Calculated properties

rMGGAC run on Rh4Cu2In2BC (I4/mmm) finished: density of states within about 0.2 eV of the Fermi energy = 0.311 states/eV per atom
rev-vdW-DF2 run on C4H10N4S2 (P-1), at 4 GPa (remark: doubtful) finished: reciprocal of the direction-averaged inverse hole effective mass = 1.937 m_e
PBEsol run on hafnium zirconium vanadium nitride (Hf₂ZrVN₄) (#47) finished: aggregate compressional wave velocity VP = 6.743 km/s, transverse acoustic velocity vT in polycrystalline form = 3.885 km/s, Debye temperature from elastic wave velocities = 579.2 K
r²SCAN+rVV10 run on Al₂Ir₂FeMnZr₂ (#115) (remark: doubtful; without LO-TO splitting) finished: maximum zone-center phonon frequency (no LO-TO splitting) = 317 cm⁻¹
TM run on Hf2NiAl3 (R-3m) finished: density of states within about 0.2 eV of the Fermi energy = 0.823 states/eV per atom
GW (G0W0@r²SCAN) run on bismuth disulfide (#12), -0.8% uniaxial deformation along [001] finished: calculated VBM–CBM gap = 1.57 eV; vs experiment: BiS2 (monoclinic high-pressure phase, C2/m): band gap 1.1 eV (powder, UV-Vis-NIR spectroscopy)
PBEsol run on potassium iridium selenide (KIrSe₂) (#166) finished: elastic tensor component C13 = 36.55 GPa, elastic tensor component C33 = 65.60 GPa, elastic tensor component C44 = 29.40 GPa, VRH Poisson's ratio = 0.266, aggregate compressional wave velocity VP = 3.852 km/s, transverse acoustic velocity vT in polycrystalline form = 2.176 km/s
optB88-vdW run on Ta3Ir3Ge2Si (P-62m) (remark: doubtful: the average over energy may be far from the value at the Fermi level itself, and can even change the other way) finished: density of states within about 0.2 eV of the Fermi energy = 0.857 states/eV per atom